Calculated properties

## scheelite-type hafnium germanate
LAK results
computed largest gap near EF: 5.271 eV
computed electronic gap between occupied and empty levels: 5.271 eV

## (100)-oriented Ti₂SiGe₃ surface (C2, no. 5), 4.3 Å thick layer
DFT (PBEsol) results
WF: 4.52 eV

## (110)-oriented zincblende indium bismuthide surface, 14.5 Å thick layer
PW91 results
WF: 3.98 eV

## Al3As2Sb (P3m1), neutral Al interstitial, 24-atom cell, from the pure elements
DFT (PBE) results
E_f: 2.49 eV

## FeCrSi₂ (P2₁, no. 4)
DFT (PBE) results
density of states N(E) averaged over approximately EF ± 0.2 eV: 0.815 states/eV per atom
spin polarisation in the vicinity of the Fermi level: -8.96 %
maximum local spin moment: 0.587 Bohr magnetons

## HgGa2Te4 (I-42m)
DFT (PBEsol) results
formation energy per atom: -0.26 eV/atom

## NbWMo2 (Cmmm), (010) surface, 6.7 Å film
DFT (PBE) results
WF: 4.90 eV

## Sn₂SSe (Amm2, no. 38), nanosheet, N = 4 layers
rev-vdW-DF2 results
remark: doubtful
orientationally averaged effective hole mass (harmonic average): 0.290 m₀

## B35 iron germanide, V_Ge⁰ (site 1 of 2), 36-atom simulation cell, Ge-rich chemical potentials
SCAN results
remark: doubtful: it includes the strain energy of another functional's geometry
E_f: 2.07 eV

## GeSb2Se2Te2 (Cm), sheet, 1 layer
MACE-MPA-0 (machine-learned potential) results
remark: doubtful: it includes the strain energy of another functional's geometry
formation energy per atom: -0.15 eV/atom

## (110)-oriented PdPtS₂ surface (Pmm2, no. 25), 15.1 Å thick layer
DFT (PBE) results
ionization potential (IP): 5.30 eV

## (11-20)-oriented GeSiC surface (P3m1, no. 156), 6.7 Å thick layer
DFT (PBE) results
density of states N(E) averaged over approximately EF ± 0.2 eV: 0.264 states/eV per atom

## WMoN₂ (P3m1, no. 156), V_Mo⁰, 36-atom supercell at +1% (0001) epitaxial strain
DFT (PBE) results
density of states N(E) averaged over approximately EF ± 0.4 eV: 0.468 states/eV per atom

## Ga₆P₅As (P3m1, no. 156), Ge_P (site 5 of 5), with 5% germanium
HSE06 hybrid DFT results
computed largest gap near EF: 1.552 eV
computed electronic gap between occupied and empty levels: 0.000 eV

## VMoGe₄ (P2₁/m, no. 11)
DFT (PBE) results
lattice constant a: 6.377 Å
unit-cell edge length b: 3.440 Å
cell parameter along the c axis: 8.622 Å
ρ: 7.681 g/cm^3
avg. NN distance rNN: 2.587 Å
conventional unit cell angle β: 90.04 deg

## ZnSnBr₆ (R3, no. 146)
PBE+D3 results
me*: 0.55 m₀

## Ni₂In₃ (P-3m1, no. 164)
PET-OMat-S (machine-learned potential) results
formation energy per atom: -0.17 eV/atom
expt.: formation enthalpy -104 kJ/mol (at 298 K)

## CoS2 (Pa-3), P substituting for S, 1 in 16
MACE-MPA-0 (machine-learned potential) results
substitutional energy: -0.50 eV

## Sr3VMnO8 (R3m), neutral Sr vacancy (site 1 of 3), 26-atom cell
DFT (PBE) results
computed largest gap near EF: 0.537 eV
computed electronic gap between occupied and empty levels: 0.000 eV

## H₅As₂PO₁₀ (P-1, no. 2)
rev-vdW-DF2 results
formation energy per atom: -1.28 eV/atom

## ScAlO3 (R3c), (11-20) surface, 10.2 Å film
DFT (PBEsol) results
computed energy band gap: 3.84 eV

## (001)-oriented marcasite-type nickel diantimonide surface, 5.8 Å thick layer
DFT (PBE) results
computed energy band gap: 0.00 eV

## (11-20)-oriented AuCrO₂ surface (R-3m, no. 166), 4.6 Å thick layer
DFT (PBE) results
maximum local spin moment: 2.730 Bohr magnetons

## Ga₅InN₆ (P3m1, no. 156), Pb_Ga (site 1 of 5), 1/15 substitution
r2SCAN+rVV10 results
remark: doubtful: the moment doesn't fit the electron count, so bands are partly filled on this k-mesh
total magnetization of the cell: 0.875 Bohr magnetons
maximum local spin moment: 0.160 Bohr magnetons